Pb3Si3N8 [R3]
functional: PBE+D3
calculated band gap: 0.2 eV

Ga3AlO6 [Cm], -0.5% biaxial strain in the (001) plane
functional: SevenNet-l3i5 (machine-learned potential)
energy relative to the unstrained cell: 0.537 meV/atom
mean in-plane stress, positive in tension: -1.631 GPa

Sc2ZrAs2Se2 [Pmmm], -2% biaxial strain parallel to (001)
functional: PET-OMAD-S (machine-learned potential)
volume: 21 Å³/atom

ordered Mg0.5Zn0.5O [Pmn2_1]
functional: GW (G0W0@PBE)
calculated band gap: 3.4 eV
observed: Mg0.5Zn0.5O (alloy): band gap = 4.5 eV (film)

4H-PbI2
functional: DFT-LDA
volume: 39 Å³/atom
observed: volume = 41.84 Å³/atom (diffraction)

ordered Zn0.75Cd0.25Br2, sheet
functional: revTPSS
ionization potential: 7.2 eV

PbZrO2Se [P4/mmm], at a pressure of 20 GPa
functional: DFT-LDA
electron effective mass: 0.15 m_e

Bi2Se2Te, sheet
functional: DFT-LDA
remark: without LO-TO splitting
highest zone-center phonon: 174 cm-1

PdCo2B [Pnma]
functional: MACE-MPA-0 (machine-learned potential)
shear modulus (Hill average): 66.99 GPa
Young's modulus (Hill average): 181.8 GPa
Poisson's ratio (Hill average): 0.357
longitudinal speed of sound in a polycrystal: 5.708 km/s
transverse speed of sound in a polycrystal: 2.694 km/s
elastic Debye temperature: 411.2 K

HfSnS2Se2 [Cm], +0.8% biaxial strain parallel to (001)
functional: DFT (PBEsol)
energy relative to the unstrained cell: 0.674 meV/atom
mean in-plane stress, positive in tension: 0.580 GPa

Ca2SnPBr3 [P4/mmm], -0.75% [100] uniaxial strain
functional: DFT (PBEsol)
density of states within about 0.2 eV of the Fermi level: 0.106 states/eV per atom
energy relative to the unstrained cell: 0.494 meV/atom
uniaxial stress, positive in tension: -0.715 GPa

Co [Fm-3m]
functional: DFT (PBE)
density: 8.983 g/cm³
mean distance to the nearest neighbour: 2.488 Å
lattice constant a: 3.519 Å
mean distance from the Co site to its 12 nearest neighbours: 2.488 Å
observed: density = 8.8 g/cm³ (fcc, 298 K), a = 3.55 Å (fcc (β), 293 K)